{"compound": "Fe3Ni", "space_group": "Cmmm", "method": "DFT-LDA", "heat of formation [eV per atom]": 0.03}
{"compound": "InTe2Y", "space_group": "Cccm", "method": "r²SCAN", "heat of formation [eV per atom]": -0.90}
{"compound": "CuKPRb", "space_group": "P21/m", "method": "DFT-LDA", "remark": "doubtful: it includes the strain energy of another functional's geometry", "heat of formation [eV per atom]": -0.32}
{"compound": "Li5NiTi2", "space_group": "I4/mmm", "method": "GGA-PBEsol", "heat of formation [eV per atom]": 0.27}
{"compound": "CrNa3O4", "space_group": "I-42m", "method": "GGA-PBEsol", "heat of formation [eV per atom]": -1.83}
{"compound": "BaLa2Co", "space_group": "R-3m", "method": "PET-OMat-S (machine-learned potential)", "heat of formation [eV per atom]": -0.05}
{"compound": "S2Se2TeZn5", "space_group": "P-1", "method": "PET-OMAD-S (machine-learned potential)", "heat of formation [eV per atom]": -0.41}
{"compound": "Sr2Pt4AgSb3", "space_group": "P-4m2", "method": "r²SCAN", "heat of formation [eV per atom]": -0.80}
{"compound": "Cd5MgS5Te", "space_group": "P3m1", "method": "MACE-MPA-0 (machine-learned potential)", "heat of formation [eV per atom]": -0.72}
{"compound": "Cl6Na2SnZn", "space_group": "R3", "method": "GGA-PBEsol", "heat of formation [eV per atom]": -1.38}
{"compound": "CdCu2SiTe4", "space_group": "Ama2", "method": "PET-OMat-S+D3(BJ) (machine-learned potential)", "heat of formation [eV per atom]": -0.07}
{"compound": "GeSi3Ta3Zr", "space_group": "Pm", "method": "revTPSS", "remark": "doubtful: it includes the strain energy of another functional's geometry", "heat of formation [eV per atom]": -0.56}
{"compound": "Ga5HfMn2", "space_group": "I4/mmm", "system": "ferromagnetic", "method": "BEEF-vdW", "remark": "doubtful: it includes the strain energy of another functional's geometry", "heat of formation [eV per atom]": -0.25}
{"compound": "KCO2H", "space_group": "Cmcm", "method": "MACE-MPA-0+D3(BJ) (machine-learned potential)", "heat of formation [eV per atom]": -1.48, "experiment": "formation enthalpy = -679.7 kJ/mol (298.15 K, critically evaluated thermochemical data)"}
{"compound": "Au3CdMn", "space_group": "P21/m", "method": "GGA-PBEsol", "heat of formation [eV per atom]": -0.08}
{"compound": "Cr4CoGaS8", "space_group": "F-43m", "method": "GGA-PBEsol", "remark": "doubtful", "heat of formation [eV per atom]": -0.68}
{"compound": "titanium dioxide (TiO2)", "space_group": "P63/mmc", "method": "DFT-LDA", "heat of formation [eV per atom]": -3.17, "experiment": "TiO2 (phase not stated): formation enthalpy = -938 kJ/mol"}
{"compound": "AlAs3Ga2In3Sb3", "space_group": "P31m", "method": "LAK", "remark": "doubtful: it includes the strain energy of another functional's geometry", "heat of formation [eV per atom]": -0.35}
{"compound": "F6Mn2Pb", "space_group": "P-31m", "system": "ferromagnetic", "method": "GGA-PBEsol", "heat of formation [eV per atom]": -2.28}
{"compound": "CuV3", "space_group": "Pm-3m", "method": "PET-OMAD-S (machine-learned potential)", "heat of formation [eV per atom]": 0.11}
{"compound": "NaRb2Se9Ta3", "space_group": "P-3m1", "method": "GGA-PBEsol", "heat of formation [eV per atom]": -0.72}
{"compound": "lutetium monotelluride (LuTe)", "space_group": "P-6m2", "method": "SCAN", "heat of formation [eV per atom]": -1.18}
{"compound": "carbon dioxide (CO2)", "space_group": "P42/mnm", "system": "initial structure: P41212", "method": "rVV10", "heat of formation [eV per atom]": -1.44}
{"compound": "Fe3Ge", "space_group": "Fm-3m", "method": "WC", "heat of formation [eV per atom]": -0.14}